Computed values

Within r2SCAN meta-GGA, tetragonal As2 Be1 Ge1 (space group I$\bar{4}$2d) is found to have a shear modulus of 58 GPa and a Young's modulus (Y) of 140 GPa.
Within r2SCAN meta-GGA, monoclinic Mo2 O12 Y5 (space group C2/m) is found to have a shear modulus of 78 GPa and a Young's modulus (Y) of 203 GPa.
Y4Al4O11 (space group P1) was studied in r2SCAN meta-GGA, where its shear modulus equals 114 GPa and its Young's modulus (Y) equals 283 GPa.
Within r2SCAN meta-GGA, Ta6Fe7 (space group R-3m) is found to have a shear modulus of 103 GPa and a Young's modulus (Y) of 261 GPa. In the lab, it shows a Young's modulus of 269 GPa (nanoindentation).
Within r²SCAN+U, monoclinic Fe1 O8 Rb1 Ti3 (space group Cm) is found to have a shear modulus of 53 GPa and a Young's modulus (Y) of 142 GPa.
cubic Co1 Ga1 Mn2 (space group Fm$\bar{3}$m) was studied in r2SCAN meta-GGA, where its shear modulus equals 68 GPa and its Young's modulus (Y) equals 174 GPa.
orthorhombic Cr1 Li3 O4 (space group Pmn2$_1$) was studied in r²SCAN+U, where its shear modulus equals 35 GPa and its Young's modulus (Y) equals 89 GPa.
Within r2SCAN meta-GGA, TaFeSi (space group Pnma) is found to have a shear modulus of 114 GPa and a Young's modulus (Y) of 286 GPa.
Within r2SCAN meta-GGA, orthorhombic Al2 Ca1 S2 Se2 (space group Cccm) is found to have a shear modulus of 22 GPa and a Young's modulus (Y) of 56 GPa.
orthorhombic In2 O4 Sr1 (space group Pnma) was studied in r²SCAN+rVV10, where its shear modulus equals 73 GPa and its Young's modulus (Y) equals 190 GPa.
monoclinic S4 Sn3 (space group C2/m) was studied in r²SCAN+rVV10, where its shear modulus equals 21 GPa and its Young's modulus (Y) equals 54 GPa.
wurtzite ZnO (space group P6$_3$mc) was studied in r2SCAN meta-GGA, where its shear modulus equals 42 GPa and its Young's modulus (Y) equals 115 GPa. In experiments on ZnO (P63mc), the shear modulus is 44.2 GPa and the Young's modulus is 124 GPa (wurtzite).
rhombohedral S1 Sb2 Te2 (space group R$\bar{3}$m) was studied in r²SCAN+rVV10, where its shear modulus equals 20 GPa and its Young's modulus (Y) equals 49 GPa.
Within r2SCAN meta-GGA, orthorhombic Cs1 F3 Na2 (space group Immm) is found to have a shear modulus of 18 GPa and a Young's modulus (Y) of 46 GPa.
orthorhombic Al1 Na1 O4 Ti1 (space group Pmc2$_1$) was studied in r2SCAN meta-GGA, where its shear modulus equals 108 GPa and its Young's modulus (Y) equals 267 GPa.
hexagonal As1 Au1 Ca1 (space group P6$_3$/mmc) was studied in r²SCAN+rVV10, where its shear modulus equals 34 GPa and its Young's modulus (Y) equals 88 GPa.
Within r2SCAN meta-GGA, monoclinic Hf1 N5 Ti5 (space group Cm) is found to have a shear modulus of 153 GPa and a Young's modulus (Y) of 378 GPa.
Within r2SCAN meta-GGA, triclinic P10 Ra1 Si7 (space group P1) is found to have a shear modulus of 42 GPa and a Young's modulus (Y) of 103 GPa.
orthorhombic C1 Cl2 F2 (space group Fdd2) was studied in r²SCAN+rVV10, where its shear modulus equals 3 GPa and its Young's modulus (Y) equals 9 GPa.
Within r2SCAN meta-GGA, rhombohedral ordered ZnTe$_{0.5}$Se$_{0.5}$ (space group R3m) is found to have a shear modulus of 27 GPa and a Young's modulus (Y) of 70 GPa.
Within r2SCAN meta-GGA, monoclinic Fe3 Si2 V1 (space group C2/m) is found to have a shear modulus of 148 GPa and a Young's modulus (Y) of 367 GPa.
Within r2SCAN meta-GGA, tetragonal As1 F1 Sr1 Zn1 (space group P4/nmm) is found to have a shear modulus of 34 GPa and a Young's modulus (Y) of 87 GPa.
hexagonal MnPtGa (space group P63/mmc) was studied in r2SCAN meta-GGA, where its shear modulus equals 49 GPa and its Young's modulus (Y) equals 132 GPa.
o-CsCu$_5$S$_3$ was studied in r2SCAN meta-GGA, where its shear modulus equals 17 GPa and its Young's modulus (Y) equals 44 GPa.
rhombohedral N2 Ti3 (space group R$\bar{3}$c) was studied in r2SCAN meta-GGA, where its shear modulus equals 143 GPa and its Young's modulus (Y) equals 359 GPa.
Sc2FeRu2Rh3B2 (space group Pbam) was studied in r2SCAN meta-GGA, where its shear modulus equals 106 GPa and its Young's modulus (Y) equals 273 GPa.
trigonal Ga2 N2 Ti3 V1 (space group P3m1) was studied in r2SCAN meta-GGA, where its shear modulus equals 122 GPa and its Young's modulus (Y) equals 296 GPa.
Within r²SCAN+rVV10, trigonal O6 Pd1 Te1 Zn1 (space group P$\bar{3}$1c) is found to have a shear modulus of 67 GPa and a Young's modulus (Y) of 175 GPa.
C3H8S2 (space group P21/c) was studied in r²SCAN+D4, where its shear modulus equals 5 GPa and its Young's modulus (Y) equals 13 GPa.
orthorhombic Fe2 Ge1 N1 Na1 (space group Cmcm) was studied in r2SCAN meta-GGA, where its shear modulus equals 33 GPa and its Young's modulus (Y) equals 87 GPa.
trigonal Co3 Fe2 Si1 (space group P$\bar{3}$m1) was studied in r2SCAN meta-GGA, where its shear modulus equals 122 GPa and its Young's modulus (Y) equals 307 GPa.
triclinic N3 Sr1 W1 (space group P1) was studied in r2SCAN meta-GGA, where its shear modulus equals 60 GPa and its Young's modulus (Y) equals 154 GPa.